First-principles data

1. Cd4ZnSe2Te3 (C2), I substituting for Te (site 3 of 3), 1 in 9: PBEsol calculated widest gap near the Fermi level 0.479 eV, calculated gap between filled and empty levels 0.000 eV
2. Mg6Ga2N (Fm-3m, cubic): PET-OMAD-S (machine-learned potential) volume 17.6 Å³/atom
3. LaPtPdIn (P-6m2, hexagonal), (11-20) surface plane, 6.9-Å-thick slab: HSE06 density of states within about 0.2 eV of the Fermi level 0.428 states/eV per atom
4. ordered ZrSe1.5Te0.5 (Cc, monoclinic), freestanding sheet, 1-layer: rVV10 cleavage energy 0.34 J/m2
5. HfTiInN (P-3m1, trigonal): r2SCAN+SOC density of states within about 0.4 eV of the Fermi level 0.419 states/eV per atom
6. bridgmanite (magnesium metasilicate) (Pnma, orthorhombic), Cr-for-Mg substitution, 1/8 substitution: r2SCAN (remark: doubtful: it includes the strain energy of another functional's geometry) substitution energy 3.52 eV
7. Sc3AgIn2 (P-3m1, trigonal), (10-10) surface plane, 12.8-Å-thick slab: BEEF-vdW work function 3.79 eV
8. Cs2NaErF6 (I4/mmm, tetragonal): r2SCAN (remark: not the ground state) largest spin moment on one atom 2.919 μB
9. MgCdSSe (P3m1, trigonal), neutral interstitial H atom, supercell size: 48 atoms: DD-r2SCANH (remark: doubtful) net spin moment of the cell 0.500 μB, largest spin moment on one atom 0.080 μB
10. CdBi2 (I4122), Ag substituting for Cd, 1 in 8: PBEsol density of states within about 0.4 eV of the Fermi level 0.374 states/eV per atom
11. ordered Mg2.5Zn0.5In (C2/m, monoclinic), neutral Zn on the In site, 32-atom cell, chemical potentials of the pure elements: HSE06 (remark: doubtful: it includes the strain energy of another functional's geometry) formation energy 0.14 eV
12. CoNiCu2 (R3m), neutral Ni vacancy, 36-atom cell: PBEsol density of states within about 0.4 eV of the Fermi level 0.878 states/eV per atom, spin polarisation near the Fermi level -56.96 %, net spin moment of the cell 19.3 μB, largest spin moment on one atom 1.722 μB
13. Mg5RhAg (P4/mmm, tetragonal), Pd-for-Rh substitution, 1/4 substitution: LDA (VWN) density of states within about 0.4 eV of the Fermi level 0.416 states/eV per atom
14. Y5HfP6 (C2/m, monoclinic), (0 1 0) surface plane, 11.7-Å-thick slab: HSE06 work function 3.16 eV
15. Sc4AsS3 (I4/mmm, tetragonal): MS0 density of states within about 0.4 eV of the Fermi level 0.455 states/eV per atom
16. Nb4O5 (P4_2/nmc, tetragonal), Hf-for-Nb substitution, 1/16 substitution: r2SCAN lattice constant a 6.669 Å, lattice constant c 4.854 Å, mean distance from the doped site to its 5 nearest neighbours 2.099 Å, change in volume per atom 1.121 %
17. NbNi8, (100) film, about 11 Å thick ({110} on the underlying cubic axes), with Co for the outermost Ni: HSEsol density of states within about 0.2 eV of the Fermi level 0.281 states/eV per atom, spin polarisation near the Fermi level 4.36 %, largest spin moment on one atom 2.253 μB
18. Mo2S2SeTe (C2/m): r2SCAN+D3(BJ) (remark: doubtful) electron effective mass 0.81 m_e
19. Ta4Ir5 (I4/mmm, tetragonal), Cu-for-Ir substitution (next to 6 Ir and 6 Ta), 1/15 substitution: r2SCAN substitution energy 1.70 eV
20. YNpH4 (P4/mmm, tetragonal): r2SCAN (remark: doubtful: the cells may be in different spin or electronic states, so their differences needn't come from the stated change) density of states within about 0.4 eV of the Fermi level 0.444 states/eV per atom, spin polarisation near the Fermi level 41.60 %, largest spin moment on one atom 3.086 μB, energy of mixing from NpH2 and YH2 in the Fm-3m structure -11.56 meV/atom
21. AgNbO3 (silver niobate) (P2_1/c, monoclinic): SG4 electron effective mass 0.57 m_e
22. CoSn4 (Ccce, orthorhombic), (0 1 0) surface plane, 17.2-Å-thick slab: PBEsol work function 4.26 eV
23. CeCuOS (P4/nmm, tetragonal): PBEsol magnetic moment 0.24 μB/atom
24. Sb2SeTe2 (P2_1/m, monoclinic), freestanding sheet, thickness of 2 layers: HSE06+D3 calculated smallest direct gap 0.801 eV [experiment: bulk Sb2SeTe2 (alloy, R-3m): band gap = 0.24 eV (300 K, infrared transmission)]